First-principles data

* Y4Ni3Al (No. 25), compare: elements: RPBE V_RPBE 22.10 Å³/atom, ΔE_f (RPBE) -0.413 eV per atom
* C2H6TeSBr4 (No. 2): r2SCAN+rVV10 V/N 18.3 Å³/atom [expt.: volume = 18.30 Å³/atom (120 K, diffraction)]
* Nd2Th3 (No. 166): r²SCAN density 9.82 g/cm^3, energy above the lowest-energy combination of other phases 16 meV/atom, electronic DOS g(E_F) 1.28 per eV per atom
* orthorhombic perovskite strontium zirconium trioxide (No. 62): DD-r2SCANH with spin-orbit coupling DD-r2SCANH minimum direct gap minus fundamental gap 0.03 eV
* InSb2Se3 (No. 164): HSE computed bandgap 0.00 eV
* Mn2CrSbO6 (P21/c): r2SCAN+U magnetic moment per atom 0.00 μB per atom
* Ti10OsSb5 (No. 97): PBEsol+DMFT at 600 K with a fixed double counting, paramagnetic charge gap of the paramagnetic DMFT solution 0.0 eV, mass renormalisation factor within DMFT 1.20, γ per formula unit (DMFT) 31.3 mJ/(mol K²), largest DMFT instantaneous local moment m_inst along the spin quantisation axis 1.69 Bohr magnetons, largest long-lived local moment along one axis in paramagnetic DMFT 0.20 Bohr magnetons
* ScNiSi3(131) surface (No. 65), NSP calculation: r²SCAN γ_surf 1.43 J m-2